Formula	Symmetry	Case	Method	Remark	Result	measured
GeHfO8Sn2	Cmm2, no. 35	-	optPBE-vdW	-	directional harmonic mean hole mass ⟨1/mh*⟩⁻¹ 1.690 m_0	-
TaPt2	Immm	-	PET-MAD-S 1.6 (machine-learned potential)	without LO-TO splitting	highest phonon wavenumber at q = 0 (without LO–TO splitting) 166 cm^-1	-
chalcopyrite BCuSe2	I-42d, no. 122	(001) biaxial strain, ε = +1%	r2SCAN meta-GGA	-	strain energy 1.420 meV atom⁻¹; mean in-plane stress σ∥ (positive = tensile) 1.330 GPa	-
S2Sb2Se	R-3m, no. 166	(0001) biaxial strain, ε = -2.25%	PET-MAD-S 1.6+D3(BJ) (machine-learned potential)	-	lowest zone-center optical phonon frequency (negative if imaginary) 56.93 cm^-1	-
N6Ti5Zr	P-3m1, no. 164	-	PET-OMAD-S (machine-learned potential)	-	C44 193.7 GPa; VRH Poisson's ratio 0.253; vL (polycrystal) 8.942 km/s; polycrystalline shear wave velocity 5.139 km/s; Debye temperature derived from elastic moduli 797.1 K	-
Pt5IrGe2Si	Amm2	-	OFR2	-	average DOS within approximately ±0.2 eV of the Fermi level 0.293 states/eV per atom	-
Pt3Se4Te2	P3m1, no. 156	at a pressure of 0.5 GPa	r2SCAN+D3(BJ)	-	volume per atom 21.6 Å³/atom	-
Ag3LiSe4Ti	P-43m, no. 215	-	GGA-PBEsol	-	formation energy from the elements -0.60 eV/atom	-
Rb2SO2F4	I4/mmm	-	GGA-PBEsol	-	volume per atom 16.6 Å³/atom	-
β-Al2O5Ti	Cmcm, no. 63	-	r2SCAN+D3(BJ)	-	formation energy from the elements -3.32 eV/atom	formation enthalpy = -2607.1 kJ/mol (rhomb, 298 K)
CuO8PtRu2	Immm, no. 71	under biaxial strain of -1.5% in the (100) plane, other dimensions fixed	r2SCAN meta-GGA	-	average distance from each atom to its closest neighbor 1.897 Å; minimum first-shell distance around O 1.853 Å; distance from O to its farthest first-shell neighbor 2.004 Å	-
tetragonal AgGaS2	-	-	MACE-MPA-0 (machine-learned potential)	without LO-TO splitting	highest phonon wavenumber at q = 0 (without LO–TO splitting) 325 cm^-1	highest zone-centre phonon = 368.3 cm⁻¹ (E(TO) mode)